Calculated properties

formula  symmetry  system  functional  remark  result  experimental value
SrPbTi2O6  Pmm2  -  DFT-LDA  -  orientationally averaged electronic relative permittivity εr,∞ 6.492; long-wavelength index of refraction (isotropic average) 2.548  Pb0.5Sr0.5TiO3 (alloy): refractive index 2.27 (film, at 532 nm)
CdHgCa2S4  P3m1  -  DFT (PBE)  doubtful  orientationally averaged electronic relative permittivity εr,∞ 5.659; long-wavelength index of refraction (isotropic average) 2.379  -
ordered Al0.75In0.25As  P-43m  -  DFT (PBE)  doubtful  orientationally averaged electronic relative permittivity εr,∞ 10.81; long-wavelength index of refraction (isotropic average) 3.288  -
calcite-type scandium orthoborate  -  +1.2% shear strain between [0001] and [1-100]  DFT (PBEsol)  -  orientationally averaged electronic relative permittivity εr,∞ 3.954; long-wavelength index of refraction (isotropic average) 1.988  unstrained ScBO3 (R-3c): refractive index 1.872 (at 589 nm, greatest principal value, handbook value in mineralogists' notation)
columbite-type tin(IV) oxide  -  +2% biaxial strain in the (010) plane  DFT (PBEsol)  doubtful  orientationally averaged electronic relative permittivity εr,∞ 5.066; long-wavelength index of refraction (isotropic average) 2.251  unstrained SnO2 (P42/mnm): electronic permittivity 4.05 (average over crystal directions), refractive index 2 (at 589 nm)
LiBiO3  R-3c  -  DFT (PBEsol)  doubtful  orientationally averaged electronic relative permittivity εr,∞ 6.870  -
disilver sulfide  Cmcm  -  DFT (PBEsol)  doubtful  orientationally averaged electronic relative permittivity εr,∞ 10.41; long-wavelength index of refraction (isotropic average) 3.227  Ag2S (P21/c): refractive index 3.55 (at 589 nm, only one index listed)
Cd4S3Se  P3m1  -  DFT (PBEsol)  doubtful  orientationally averaged electronic relative permittivity εr,∞ 6.918; long-wavelength index of refraction (isotropic average) 2.630  CdSe0.25S0.75 (alloy, P63mc): refractive index 2.32 (film, transmission)
ordered Sn0.5GeSi1.5N4  C2/m  +1.2% uniaxial strain along [100]  DFT (PBEsol)  doubtful  orientationally averaged electronic relative permittivity εr,∞ 6.320  -
hexagonal cadmium monosulfide  -  -  PW91+U  doubtful  orientationally averaged electronic relative permittivity εr,∞ 6.114; long-wavelength index of refraction (isotropic average) 2.473  electronic permittivity 5.26, refractive index 2.506 (greenockite, at 589 nm)
zinc blende gallium mononitride  F-43m  -  DFT (PBE)  -  orientationally averaged electronic relative permittivity εr,∞ 6.123; long-wavelength index of refraction (isotropic average) 2.474; ne − no 0.000  electronic permittivity 5.35 (zinc blende, single crystal, 300 K), refractive index 2.5 (zincblende, at 413 nm)
K5AgS3  P-62m  -1.5% biaxial strain in the (0001) plane  DFT (PBEsol)  doubtful  orientationally averaged electronic relative permittivity εr,∞ 4.012; long-wavelength index of refraction (isotropic average) 2.003  -
beta-MgCl2  P-3m1  -  DFT (PBE)  -  orientationally averaged electronic relative permittivity εr,∞ 2.895; long-wavelength index of refraction (isotropic average) 1.702; ne − no -0.080  MgCl2 (R-3m): refractive index 1.59 (298 K)
lanthanum sesquioxide  P6/mmm  -1% biaxial strain in the (0001) plane  DFT-LDA  -  orientationally averaged electronic relative permittivity εr,∞ 3.736; long-wavelength index of refraction (isotropic average) 1.933  unstrained La2O3 (P-3m1): electronic permittivity 4 (refractive index squared); unstrained La2O3 (phase not stated): refractive index 1.88 (at 525 nm, approximate, for 500-550 nm)
rock salt baria  -  -  DFT (PBEsol)  -  orientationally averaged electronic relative permittivity εr,∞ 4.300; long-wavelength index of refraction (isotropic average) 2.074; ne − no 0.000  electronic permittivity 3.83, refractive index 1.98 (at 589 nm, made by fusion)
CdZnTe2  P-4m2  -  DFT (PBE)  doubtful  orientationally averaged electronic relative permittivity εr,∞ 9.346; long-wavelength index of refraction (isotropic average) 3.057  -
Ba2LaTaO6  Fm-3m  -  DFT (PBE)  -  orientationally averaged electronic relative permittivity εr,∞ 4.628; long-wavelength index of refraction (isotropic average) 2.151; ne − no 0.000  -
AgLiZnS2  I-4m2  -  DFT (PBEsol)  doubtful  orientationally averaged electronic relative permittivity εr,∞ 8.425; long-wavelength index of refraction (isotropic average) 2.902  -
anatase-type zirconium(IV) oxide  -  -0.5% uniaxial strain along [001]  DFT-LDA  -  orientationally averaged electronic relative permittivity εr,∞ 4.477; long-wavelength index of refraction (isotropic average) 2.116; ne − no -0.045  unstrained ZrO2 (baddeleyite, P21/c): size of the birefringence 0.07 (greatest minus least index); unstrained ZrO2 (phase not stated): electronic permittivity 4.8 (from refractive index squared), refractive index 2.2 (mean index)
rock salt magnesium monosulfide  -  -  PBE+D3  -  orientationally averaged electronic relative permittivity εr,∞ 5.422; long-wavelength index of refraction (isotropic average) 2.329; ne − no 0.000  electronic permittivity 5.11 (rock-salt), refractive index 2.271 (at 589 nm, 298 K)
Sc8InGaAl2N12  P-1  -4.5% biaxial strain in the (001) plane, other dimensions held  r2SCAN meta-GGA  doubtful  orientationally averaged electronic relative permittivity εr,∞ 8.348; long-wavelength index of refraction (isotropic average) 2.889  -
ScGaAlN3  P3m1  -  r2SCAN meta-GGA  -  orientationally averaged electronic relative permittivity εr,∞ 5.494  -
InGaAlP3  P3m1  -1% biaxial strain in the (0001) plane  DFT (PBEsol)  doubtful  orientationally averaged electronic relative permittivity εr,∞ 9.935; long-wavelength index of refraction (isotropic average) 3.152  -
GaAl2P3  P3m1  on the lattice of GaAl2As3  DFT (PBE)  doubtful  orientationally averaged electronic relative permittivity εr,∞ 9.750  -
zinc blende aluminum monophosphide  F-43m  -  DFT (PBEsol)  -  orientationally averaged electronic relative permittivity εr,∞ 8.320; long-wavelength index of refraction (isotropic average) 2.884; ne − no 0.000  electronic permittivity 7.5 (sphalerite, derived from refractive index measurements), refractive index 3 (zincblende, 298 K)
potassium metaniobate  Amm2  -  DFT (PBE)  -  orientationally averaged electronic relative permittivity εr,∞ 5.493; long-wavelength index of refraction (isotropic average) 2.344  electronic permittivity 4.69, refractive index 2.33 (at 633 nm)
Na2LiAlH6  Fm-3m  +2% uniaxial strain along [110]  DFT (PBE)  -  orientationally averaged electronic relative permittivity εr,∞ 3.631; long-wavelength index of refraction (isotropic average) 1.906  -
wurtzite aluminium antimonide  -  -  DFT (PBE)  doubtful  orientationally averaged electronic relative permittivity εr,∞ 11.80  AlSb (F-43m): electronic permittivity 10.2 (optical dielectric constant)
Al2PCl2Br  P2/m  +4.5% shear strain between [001] and [010]  PBE+D3(BJ)  -  orientationally averaged electronic relative permittivity εr,∞ 3.861  -
zinc blende beryllium monosulfide  F-43m  -  r2SCAN meta-GGA  -  orientationally averaged electronic relative permittivity εr,∞ 4.940; long-wavelength index of refraction (isotropic average) 2.223; ne − no 0.000  -
wurtzite beryllium monoxide  P63mc  -1.5% uniaxial strain along [0001]  DFT (PBE)  -  orientationally averaged electronic relative permittivity εr,∞ 3.092  unstrained BeO (P63mc): electronic permittivity 3 (optical dielectric constant)
tetragonal barium metatitanate  -  at 8 GPa  DFT (PBEsol)  -  orientationally averaged electronic relative permittivity εr,∞ 6.641; long-wavelength index of refraction (isotropic average) 2.577  BaTiO3 (P4mm) at ambient pressure: electronic permittivity 5.4, refractive index 2.365 (at 546 nm)